Simulation summary

CuPt$_3$O$_6$ in #65 | HSE06+D3 | V/N 10.8 A^3/atom
orthorhombic FeGaO$_3$ in #33 | r2SCAN | V/N 10.4 A^3/atom
Gd3Ga5O12 in Ia-3d | r2SCAN | V/N 11.8 A^3/atom [lab value: volume 11.87 Å³/atom (diffraction)]
Tl$_2$Bi$_5$O$_{12}$ in #2 | r2SCAN | V/N 15.0 A^3/atom